First-principles data

MgHfIrZn (F-43m) by r2SCAN-L → mean atomic volume 16.6 Å³/atom
GaAl3P2Sb2 (P-4m2) by PET-OMat-S (machine-learned potential) → heat of formation -0.32 eV per atom
Ba3Ti2S7 (I4/mmm), at 0.5 GPa by optB88-vdW → density of states N(E) averaged over approximately E_F ± 0.4 eV 0.242 states/eV per atom
tetragonal ordered Mg0.5Cd0.5PtIn (P-4m2, no. 115), +1% isotropic strain within the (001) plane by DFT-r2SCAN (remark: doubtful) → elastic strain energy 1.597 meV per atom
Rh2CoSb (I4/mmm) by DFT-r2SCAN → net magnetic moment μ 0.55 μB per atom [experiment: saturation moment per atom = 0.65 μB (tetragonal D0_22 Heusler, single crystal, 2 K, magnetometry)]
AgAu2InSb2 (P-4m2) by TPSS (remark: doubtful: it includes the strain energy of another functional's geometry) → heat of formation 0.00 eV per atom
ilmenite-type MnNaCl3, (11-20) biaxial strain, ε_∥ = +3%, ε_⊥ = 0 by DFT-HSE06 (remark: without LO-TO splitting) → top zone-centre optical mode 223 1/cm
trigonal ordered Ge0.2Si0.8C (P3m1, no. 156) by DFT-PBEsol → calculated band gap E_g 1.36 eV
RuPt2Li (P4/mmm), on the lattice of RuPt2Au by LAK → calculated band gap E_g 0.00 eV
Cs3Ag2Cl2Br3 (I4/mmm), -2% uniaxial strain along [110] by DFT-HSE06 → calculated smallest valence-to-conduction band gap at the same k-point 3.945 eV
tetragonal CaNaCsH4 (I4mm, no. 107) by DFT-r2SCAN (remark: doubtful: it relaxed to a cell whose proportions differ from the given one's by over 8%) → mean atomic volume 21.6 Å³/atom
tetragonal ordered CuSn0.5Ge0.5P2 (I-4, no. 82) by MACE-MPA-0 (machine-learned potential) → heat of formation -0.04 eV per atom
tetragonal AlAgO2 (I-42d, no. 122) by DFT-r2SCAN → lowest optical phonon frequency at Γ (imaginary shown as negative) 59.61 1/cm, lattice thermal conductivity (κ_xx + κ_yy + κ_zz)/3 at 300 K 1.996 W m⁻¹ K⁻¹, 300 K lattice thermal conductivity (LTC) transverse to the c axis 2.036 W m⁻¹ K⁻¹, lattice thermal conductivity in the c direction at 300 K 1.917 W m⁻¹ K⁻¹, isotopically pure lattice thermal conductivity κ_pure at 300 K, averaged over x, y and z 2.000 W m⁻¹ K⁻¹
trigonal BiZnLiF6 (P3, no. 143) by AM05 → ε_∞ (isotropic average) 3.053, direction-averaged n(0) 1.747, birefringence Δn (n_e − n_o) 0.011
orthorhombic Li2SiS3 (Cmc2_1, no. 36) by DFT-r2SCAN → total (electronic + ionic) dielectric constant 6.7
NaBaHgBi (F-43m) by PET-MAD-S 1.6 (machine-learned potential) → bulk modulus K 23 GPa
rhombohedral MnNa3H6 (R-3, no. 148), -3.6% isotropic strain within the (11-20) plane by r2SCAN+rVV10 → net magnetic moment μ 0.20 μB per atom
trigonal BiInVF6 (P3, no. 143) by mBJ (remark: doubtful) → CBM effective mass 0.93 mₑ
cubic W2TiTa (Fm-3m, no. 225) by SevenNet-0 (machine-learned potential) → longitudinal sound velocity v_l (polycrystalline) 4.178 km s⁻¹, transverse sound velocity v_t of the polycrystalline aggregate 1.583 km s⁻¹, Debye temperature (elastic) 210.1 K
tetragonal BSi2P (I-42d, no. 122) by DFT-PBEsol → G_Hill 96.72 GPa, Young's modulus (Voigt–Reuss–Hill average) 230.1 GPa, elastic stiffness c11 221.6 GPa, elastic stiffness c12 75.35 GPa, elastic stiffness c13 74.53 GPa
tetragonal Al4RhCaSi2 (P4/mmm, no. 123) by HSE12s → density of states N(E) averaged over approximately E_F ± 0.2 eV 0.149 states/eV per atom
hexagonal IrSb (P6_3/mmc, no. 194) by DFT-r2SCAN → mean atomic volume 19.6 Å³/atom
orthorhombic SnGe8Pb3 (Pmm2, no. 25), pressure: 1.5 GPa by DFT (LDA) → mean atomic volume 26.9 Å³/atom
trigonal ordered Sn0.0625Ge0.75Si0.1875 (P3m1, no. 156) by SCAN → mean atomic volume 23.0 Å³/atom
triclinic ordered Hf0.25Zr0.75O2 (P1, no. 1) by r2SCAN+D3(BJ)-ATM → ε_∞ (isotropic average) 4.955, direction-averaged n(0) 2.226
B20 RuGe (P213) by DFT-r2SCAN → mean atomic volume 14.3 Å³/atom
trigonal Zn2BeTe3 (P3m1, no. 156) by r2SCAN0 → calculated band gap E_g 3.61 eV
trigonal Pd2MgCaSi2 (P-3m1, no. 164) by DFT-r2SCAN → density of states N(E) averaged over approximately E_F ± 0.2 eV 0.384 states/eV per atom, isotropically averaged Drude plasma energy 5.757 eV, basal-plane Drude plasma energy ħω_p 6.845 eV, unscreened plasma frequency along c 2.391 eV, direction-averaged ρλ 12.03 10⁻¹⁶ Ω m², product of resistivity and electron mean free path in the ab plane 8.750 10⁻¹⁶ Ω m²
orthorhombic TaScN2O (Ima2, no. 46) by MACE-MPA-0 (machine-learned potential) (remark: doubtful) → G_Hill 111.3 GPa, Young's modulus (Voigt–Reuss–Hill average) 286.6 GPa, ν_H 0.288, longitudinal sound velocity v_l (polycrystalline) 7.035 km s⁻¹, transverse sound velocity v_t of the polycrystalline aggregate 3.841 km s⁻¹, Debye temperature (elastic) 558.9 K
Pd3LiAg2O6 (P2/m) by DFT (LDA) → density of states N(E) averaged over approximately E_F ± 0.4 eV 0.375 states/eV per atom
monoclinic InSiTe2S (C2, no. 5), pressure: 0.5 GPa by rVV10 → lowest optical phonon frequency at Γ (imaginary shown as negative) 29.95 1/cm
tetragonal RuIrSr4 (P4/mmm, no. 123) by PET-OMat-S (machine-learned potential) → mean atomic volume 32.1 Å³/atom